{"compound": "Co2NiAg3", "space_group": "P3m1", "method": "r²SCAN", "density of states within about 0.2 eV of the Fermi energy [states/eV per atom]": 0.739, "degree of spin polarisation around E_F [%]": -62.55, "highest spin moment of any atom [μ_B]": 2.021}
{"compound": "MnBiAsO5", "space_group": "P-1", "method": "GGA-PBEsol", "calculated lowest direct bandgap [eV]": 1.106}
{"compound": "Pd5Zn4Al", "space_group": "P4/mmm", "method": "r²SCAN", "density of states within about 0.2 eV of the Fermi energy [states/eV per atom]": 0.313}
{"compound": "HfZrB4", "space_group": "P6/mmm", "method": "BLYP", "density of states within about 0.2 eV of the Fermi energy [states/eV per atom]": 0.105}
{"compound": "Zn4SSe3", "space_group": "Pmc21", "method": "r²SCAN", "formation enthalpy [eV per atom]": -0.87}
{"compound": "Hf3RhNi2Al3", "space_group": "P-62m", "method": "GGA-PBEsol", "elastic stiffness c33 [GPa]": 182.8, "elastic stiffness c44 [GPa]": 101.4, "isotropic Poisson ratio (VRH)": 0.325, "polycrystalline P-wave velocity [km s⁻¹]": 4.993, "transverse elastic wave velocity in the polycrystal [km s⁻¹]": 2.542, "θ_D from elastic constants [K]": 338.1}
{"compound": "ScRhIn5", "space_group": "P4/mmm", "system": "+1% uniaxial strain along [100]", "method": "PET-MAD-S 1.6 (machine-learned potential)", "mean atomic volume [Å³/atom]": 21.9}
{"compound": "Cd3Hg2S3Te2", "space_group": "I-4m2", "system": "+2.4% uniaxial strain along [001]", "method": "HSE", "average lateral strain [%]": -0.953}
{"compound": "Zn8S5Se2Te", "space_group": "P3m1", "system": "-0.75% biaxial strain in the (0001) plane", "method": "Stillinger-Weber (force field)", "ΔE vs. the undeformed cell [meV atom⁻¹]": 1.319, "mean biaxial stress (tension positive) [GPa]": -1.280}
{"compound": "C4H6Cl10Ge4", "space_group": "P-1", "system": "+0.5% uniaxial strain along [010]", "method": "r²SCAN+D3(BJ)-ATM", "mean atomic volume [Å³/atom]": 19.6}
{"compound": "Bi2S3", "space_group": "P31c", "system": "-1.6% biaxial strain in the (0001) plane", "method": "GGA-PBEsol", "mean atomic volume [Å³/atom]": 24.2, "lab value": "unstrained Bi2S3 (Pnma): volume 24.91 Å³/atom (diffraction)"}
{"compound": "HfGeSi2O8", "space_group": "P3", "method": "optB88-vdW", "m_h* (harmonic average over directions) [mₑ]": 2.309}